## Ba2Cu3VS6 in C2/c
HSE06 results
computed Eg: 1.69 eV

## lithium magnesium nitride in Pnma
HSE06 results
computed Eg: 3.48 eV
observed: LiMgN (alloy, Fm-3m): band gap 3.2 eV (photoacoustic spectroscopy)

## GeSi7 in P-43m
HSE06 results
computed Eg: 0.97 eV

## La7MgInAl7O24 in P1
r2SCAN results
computed Eg: 0.00 eV

## LiSr8Cu15O16 in C2/m
HSE06 results
computed Eg: 3.31 eV

## Sr3SbP in P21/c, start: r²SCAN
GW (G0W0@r²SCAN) results
computed Eg: 1.45 eV

## BiSc3Nb4(PO4)8(SO4)4 in P1
an optimally tuned hybrid with spin-orbit coupling results
computed Eg: 5.53 eV

## GeAs2Te4 in R-3m
HSE06+D3 results
computed Eg: 0.25 eV

## KNa2BN2 in I4/mmm
HSE06 results
computed Eg: 3.12 eV

## Ag2HgSiSe3S in Cm
G0W0 with spin-orbit coupling results
computed Eg: 1.28 eV

## geikielite (MgTiO3) in R-3
DD-RSH-CAM results
computed Eg: 6.76 eV
observed: band gap 3.7 eV (298 K)

## Cu2ZnSiSe2S2 in P1
an optimally tuned hybrid with spin-orbit coupling results
computed Eg: 2.58 eV

## Mg4Sb2O9 in P-3c1
DD-r²SCANH with spin-orbit coupling results
computed Eg: 6.59 eV

## ZrPtCd in P63/mmc
HSE06 results
computed Eg: 0.00 eV

## zinc-blende CdTe in F-43m
r²SCANh results
computed Eg: 1.65 eV
observed: band gap 1.5 eV (sphalerite, at Γ)

## Mg16Cr7N24Se in Pm
HSE06 results
computed Eg: 0.67 eV

## titanium orthosilicate in F-43m
DD-r²SCANH results
computed Eg: 8.56 eV

## Mg2CdSeS2 in Cmc21
r²SCAN+rVV10 results
computed Eg: 2.93 eV

## Sc4GeTe3 in Cmmm
HSE06 results
computed Eg: 0.00 eV

## La2ZnO4 in Cmce
r2SCAN results
computed Eg: 2.05 eV

## Bi8V7MoO32 in C2
r2SCAN results
computed Eg: 0.31 eV

## SrAg2Bi2 in P4/nmm
HSE06 with spin-orbit coupling results
computed Eg: 0.00 eV

## AgSbBr4 in P2/c
HSE06 results
computed Eg: 3.04 eV

## La2MgGeO6 in R-3
HSE06 results
computed Eg: 6.00 eV

## Ca12V7MoO32 in P1
r2SCAN results
computed Eg: 0.77 eV

## CdGeN2 in Pmc21
DD-RSH-CAM with spin-orbit coupling results
computed Eg: 1.67 eV

## Cs2S3 in Cmc21, start: r²SCAN
GW (G0W0@r²SCAN) results
computed Eg: 3.39 eV

## barium tetragermanate in P321, start: r²SCAN
GW (G0W0@r²SCAN) results
computed Eg: 6.16 eV

## Ag2In2SiS6 in Cc
r2SCAN results
computed Eg: 1.45 eV
observed: band gap 2.41 eV (monoclinic)

## GeSiON2 in Cm
HSE06 results
computed Eg: 5.26 eV

## Sr3Au8Sn3 in Pnnm
HSE06 results
computed Eg: 0.00 eV

## SrLaH5 in I41md
r2SCAN results
computed Eg: 1.63 eV